crystal, space group, case, experiment, method, remark, V/N [Å³ per atom]
InCdPSe, #160, -, -, PET-OMAD-S (machine-learned potential), -, 26.7
Rb2AsAgCl6, #225, -, -, vdW-DF-cx, -, 27.0
delafossite AlCuO2, #166, "biaxial ε∥ = +3%, (10-10) plane", unstrained AlCuO2 (R-3m): volume = 10.04 Å³/atom (diffraction), DFT-LDA, -, 10.0
Fr2MoCuI6, Fm-3m, at 0.5 GPa, -, r2SCAN meta-GGA, not the ground state, 37.7
AuK, #63, -, -, PET-OMAD-S (machine-learned potential), -, 31.6
LuKSe2, #164, "biaxial ε∥ = -2%, (10-10) plane", -, PET-MAD-S 1.6 (machine-learned potential), -, 27.4
cinnabar-type HgTe, -, -, HgTe (F-43m): volume = 33.70 Å³/atom (diffraction), r2SCAN meta-GGA, -, 32.8
Li2Ca2BrCl5, P1, -, -, HSE06 hybrid DFT, -, 24.6
rock-salt SrO, Fm-3m, at 12 GPa, SrO (Fm-3m) at ambient pressure: volume = 14.99 Å³/atom (diffraction), AM05, -, 15.2
ordered Ba0.5Sr0.5Fe2PAs, #38, -, -, DFT (PBEsol), -, 17.4
Na2AgAuTe2, P-6m2, -, -, WC, -, 26.0
Al5GaP5As, #8, "biaxial ε∥ = +1%, (001) plane", -, SCAN+rVV10, -, 21.0
Au3Mo2Mg, #123, -, -, r2SCAN meta-GGA, -, 16.4
anti-CdI2-type Ta2C, -, -, "volume = 13.77 Å³/atom (293 K, diffraction)", MACE-MPA-0 (machine-learned potential), -, 13.8
HfZrN2, P63/mmc, -, -, vdW-DF3-opt1, -, 11.7
ordered Cd0.375Hg0.25Zn0.375S, #156, -, -, r2SCAN meta-GGA, -, 23.3
Pt4Ir, #87, +2% strain applied along the [110] axis, -, SCAN, -, 14.6
NaLi2AcP2, P-3m1, -3% biaxial strain in the (0001) plane, -, DFT (PBEsol), -, 18.9
HfTiSe2Te2, P-3m1, -, -, DFT-LDA, -, 23.2
Sr4SbAs, Cmcm, -, -, HSEsol, -, 34.2
3R-MoSe2, R3m, -, -, GFN1-xTB (tight binding), doubtful: it relaxed to a cell whose proportions differ from the given one's by over 8%, 20.2
In4HgAs4S, #160, -, -, r2SCAN meta-GGA, -, 28.1
NiIrW2, #25, -3% strain applied along the [100] axis, -, r²SCAN+SOC, -, 13.9
Sr2Au2ZnSi5, Amm2, -, -, r²SCAN+SOC, -, 19.6
ordered Al0.4In0.2Ga0.4As, #8, -, -, PET-OMAD-S (machine-learned potential), -, 23.8
Ge4Si3C, #6, -, -, HSE06 hybrid DFT, -, 18.6
MgCaO2, #59, "biaxial ε∥ = +0.8%, (001) plane", -, AM05, -, 11.9
NiSi2, Fm-3m, -, volume = 13.17 Å³/atom (diffraction), SevenNet-0 (machine-learned potential), -, 13.4
MgCdS2, Cm, -, -, AM05, -, 23.9
Mo3NbSe7Te, #156, pressurized to 4.5 GPa, -, rVV10, -, 20.6
Pt2CuAl3, P-3m1, -, -, TM, -, 13.8
AgMgCsS2, #67, -, -, r2SCAN meta-GGA, -, 27.7